Simulation summary

- Pt4RhCu5 [C2/m]: SevenNet-l3i5 (machine-learned potential) bulk elastic modulus 178 GPa
- Co5Al4Pb [P4/mmm]: r2SCAN meta-GGA (remark: doubtful) total magnetic moment per atom 0.12 Bohr magnetons per atom
- Sc2SbSe [R-3m]: r2SCAN meta-GGA atomic volume 22.9 Å³ per atom
- HgSbAs [P3m1]: DFT-LDA (remark: without LO-TO splitting) highest phonon wavenumber at q = 0 (without LO–TO splitting) 159 cm^-1
- AlB2-type TaB2 [P6/mmm]: TM reflectance at 589 nm 69.15 %, optical constant n at 589 nm 2.123, k (589 nm) 4.216, optical constant n at 193 nm 2.191, k (193 nm) 2.041
- Pb3Cd2Se5 [R-3m]: HSE06 hybrid DFT lattice parameter a 4.219 Å, unit-cell edge length c 51.80 Å, density 7.744 g/cc, mean nearest-neighbour (NN) spacing 2.967 Å, d_min(Se–first shell) 2.876 Å, maximum distance from Se to its first-shell neighbors 3.058 Å
- ZrMoWN3 [Imm2], keeping the ZrMoCrN3 lattice: AM05 average DOS within approximately ±0.2 eV of the Fermi level 0.475 states/eV per atom
- SrP [C2/m]: DFT-LDA average DOS within approximately ±0.2 eV of the Fermi level 0.544 states/eV per atom
- K2GeBr6 [I4/m]: SevenNet-l3i5 (machine-learned potential) lowest zone-centre optic mode frequency (negative when imaginary) 10.46 cm^-1
- LaPdCuZn [R3m]: DFT (PBEsol) average DOS within approximately ±0.2 eV of the Fermi level 0.604 states/eV per atom, average electron speed at the Fermi level 4.897 10⁵ m/s, Voigt–Reuss–Hill shear modulus 31.07 GPa, VRH-averaged elastic modulus E 82.88 GPa, elastic constant C11 141.2 GPa, elastic constant C12 66.31 GPa
- Ba5Ga5Sn [P-6m2], -2.4% equibiaxial strain in (0001): r2SCAN meta-GGA lattice parameter a 5.922 Å, unit-cell edge length c 11.02 Å, density 5.724 g/cc, mean nearest-neighbour (NN) spacing 3.106 Å, d_min(Ba–first shell) 3.419 Å, maximum distance from Ba to its first-shell neighbors 4.491 Å [experiment: unstrained Ba5Ga5Sn (P-6m2): a = 5.995, c = 10.86 Å (diffraction)]
- C6H8N8O8 [C2/m], P = 6 GPa: r2SCAN+D3(BJ) orientationally averaged effective hole mass (harmonic average) 0.939 mₑ